DFT results

monoclinic W3GeSi5 (#8)
functional: DFT (r2SCAN)
lattice constant a: 8.501 Å
lattice constant b: 3.231 Å
lattice constant c: 9.705 Å
density: 10.30 g/cm³
mean distance to the nearest neighbour: 2.596 Å
β of the conventional cell: 112.3 °

monoclinic ZrPtAs2Cl2 (#10), at 6 GPa
functional: r²SCAN+D3(BJ)
lattice constant a: 5.906 Å
lattice constant b: 3.652 Å
lattice constant c: 6.330 Å
density: 7.147 g/cm³
mean distance to the nearest neighbour: 2.462 Å
shortest distance from Cl to its first shell of neighbours: 2.478 Å

monoclinic Hg2ZnTe3 (#5), +2% biaxial strain in the (001) plane
functional: DFT (PBE)
lattice constant a: 7.669 Å
lattice constant b: 5.014 Å
lattice constant c: 10.23 Å
density: 7.190 g/cm³
mean distance to the nearest neighbour: 2.716 Å
shortest distance from Zn to its first shell of neighbours: 2.700 Å

Zn8S5Se3 (P3m1), +2% biaxial strain in the (0001) plane
functional: DFT (r2SCAN)
lattice constant a: 3.957 Å
lattice constant c: 25.13 Å
density: 4.484 g/cm³
mean distance to the nearest neighbour: 2.370 Å
shortest distance from Zn to its first shell of neighbours: 2.334 Å
longest distance from Zn to its first shell of neighbours: 2.459 Å

monoclinic Nb3AsP2 (#5), -0.8% biaxial strain in the (001) plane
functional: DFT (r2SCAN)
lattice constant a: 4.740 Å
lattice constant b: 11.45 Å
lattice constant c: 7.550 Å
density: 7.076 g/cm³
mean distance to the nearest neighbour: 2.530 Å
shortest distance from P to its first shell of neighbours: 2.506 Å

Na3Cl2Br (P-6m2)
functional: DFT (PBE)
lattice constant a: 4.010 Å
lattice constant c: 10.64 Å
density: 2.463 g/cm³
mean distance to the nearest neighbour: 2.892 Å

tetragonal InGa3Al2P6 (#115), -3% biaxial strain in the (110) plane
functional: DFT (PBEsol)
lattice constant a: 3.902 Å
lattice constant c: 16.09 Å
density: 3.829 g/cm³
mean distance to the nearest neighbour: 2.355 Å
shortest distance from Al to its first shell of neighbours: 2.347 Å
longest distance from Al to its first shell of neighbours: 2.347 Å

monoclinic NaTi2V3O8 (#8)
functional: PBE+U
lattice constant a: 10.71 Å
lattice constant b: 6.042 Å
lattice constant c: 6.207 Å
β of the conventional cell: 125.0 °

tetragonal HfMoS5 (#107)
functional: DFT (PBE)
lattice constant a: 6.474 Å
lattice constant c: 11.68 Å
density: 2.948 g/cm³
mean distance to the nearest neighbour: 2.293 Å
shortest distance from S to its first shell of neighbours: 2.222 Å
longest distance from S to its first shell of neighbours: 2.437 Å

monoclinic AlNbO4 (C2/m)
functional: DFT (PBEsol)
lattice constant a: 12.16 Å
lattice constant b: 3.769 Å
lattice constant c: 6.474 Å
density: 4.322 g/cm³
mean distance to the nearest neighbour: 1.863 Å
β of the conventional cell: 107.8 °
observed: a = 12.156, b = 3.735, c = 6.489 Å (X-ray powder diffraction, on the paper's own axes)

rhombohedral Sc2GaAlO6 (#146), at 5 GPa
functional: DFT (PBEsol)
lattice constant a: 5.092 Å
lattice constant c: 13.28 Å
density: 4.721 g/cm³
mean distance to the nearest neighbour: 1.923 Å
shortest distance from Al to its first shell of neighbours: 1.866 Å
longest distance from Al to its first shell of neighbours: 1.958 Å

27R-SiC, -1% biaxial strain in the (0001) plane
functional: DFT (PBEsol)
lattice constant a: 3.049 Å
lattice constant c: 68.18 Å
density: 3.275 g/cm³
mean distance to the nearest neighbour: 1.872 Å
shortest distance from Si to its first shell of neighbours: 1.871 Å
longest distance from Si to its first shell of neighbours: 1.892 Å
observed: unstrained SiC (27R, R3m): a = 3.08, c = 68 Å, density = 3.21 g/cm³

cubic MnFe (#221)
functional: DFT (PBEsol)
lattice constant a: 2.772 Å
density: 8.636 g/cm³
mean distance to the nearest neighbour: 2.401 Å

tetragonal CdTeMoO6 (#113), -1.5% biaxial strain in the (001) plane
functional: rev-vdW-DF2
lattice constant a: 5.221 Å
lattice constant c: 9.158 Å
density: 5.746 g/cm³
mean distance to the nearest neighbour: 1.878 Å
shortest distance from Mo to its first shell of neighbours: 1.731 Å
longest distance from Mo to its first shell of neighbours: 1.860 Å
observed: unstrained CdTeMoO6 (tetragonal, P-421m): density = 5.682 g/cm³ (X-ray density from lattice parameters); unstrained CdTeMoO6 (P-421m): a = 5.284, c = 9.059 Å (powder X-ray diffraction)

rhombohedral In3GaSb4 (#160), +0.75% uniaxial strain along [0001]
functional: DFT (PBE)
lattice constant a: 4.620 Å
lattice constant c: 91.06 Å
density: 5.336 g/cm³
mean distance to the nearest neighbour: 2.814 Å
shortest distance from In to its first shell of neighbours: 2.849 Å
longest distance from In to its first shell of neighbours: 2.881 Å

tetragonal Mn6AgZnN2 (#123), +3% uniaxial strain along [110]
functional: DFT-LDA
lattice constant a: 3.757 Å
lattice constant c: 7.504 Å
density: 8.330 g/cm³
mean distance to the nearest neighbour: 2.017 Å
shortest distance from Mn to its first shell of neighbours: 1.861 Å
longest distance from Mn to its first shell of neighbours: 1.891 Å